First-principles data

[DFT (PBEsol)] hexagonal indium(III) nitride, +3.6% uniaxial strain along [11-20]: bulk modulus = 127 GPa; vs experiment: unstrained InN (wurtzite, P63mc): bulk modulus = 125 GPa (X-ray diffraction)
[DFT (PBEsol)] sodium lithium hydride NaLi3H4 (Pm-3m): shear modulus (Hill average) = 33.66 GPa, Young's modulus (Hill average) = 75.12 GPa, highest zone-centre vibration of the computed cell = 1143 cm⁻¹, energy of mixing from LiH and NaH in the Fm-3m structure = 57.83 meV/atom, Poisson's ratio (Hill average) = 0.116, longitudinal speed of sound in a polycrystal = 8.647 km/s
[DFT (PBEsol)] rock-salt niobium(IV) carbide, at 10 GPa: density of states within about 0.2 eV of the Fermi level = 0.349 states/eV per atom, mean Fermi velocity = 8.367 10⁵ m/s, Drude plasma energy (mean over directions) = 7.745 eV, resistivity times mean free path, ρλ (mean over directions) = 6.930 10⁻¹⁶ Ω m²
[DFT (PBEsol)] MgZn2Te3 (I-4m2): elastic Debye temperature = 206.4 K
[PET-OMAD-S (machine-learned potential)] Ca-Pb compound CaPb (P4/mmm): shear modulus (Hill average) = 18.38 GPa, Young's modulus (Hill average) = 46.05 GPa, highest zone-centre vibration of the computed cell = 184.8 cm⁻¹, Poisson's ratio (Hill average) = 0.253, longitudinal speed of sound in a polycrystal = 2.784 km/s, transverse speed of sound in a polycrystal = 1.602 km/s
[PET-MAD-S 1.6 (machine-learned potential)] zinc-blende ZnSe: volume = 22.7 Å³/atom; vs experiment: volume = 22.76 Å³/atom (diffraction)
[PET-OMAD-S (machine-learned potential)] scandium aluminum nitride ScAlN2 (R-3m): formation energy = -1.67 eV/atom
[DFT (PBEsol)] scandium indium nitride ScInN2 (I-42d): bulk modulus = 141 GPa
[PBE+D3(BJ)] rock-salt CaS (Fm-3m): volume = 22.4 Å³/atom; vs experiment: volume = 23.03 Å³/atom (diffraction)
[PET-OMAD-S (machine-learned potential)] Al (Fm-3m): volume = 16.2 Å³/atom; vs experiment: volume = 16.60 Å³/atom (diffraction)
[GW (G0W0@PBE)] MgO (Fm-3m): calculated smallest direct gap = 7.223 eV; vs experiment: band gap = 8.0 eV (rock-salt, approximate value)
[GW (G0W0@PBE)] B1 silver(I) chloride: calculated band gap = 2.14 eV; vs experiment: band gap = 3.2 eV (indirect)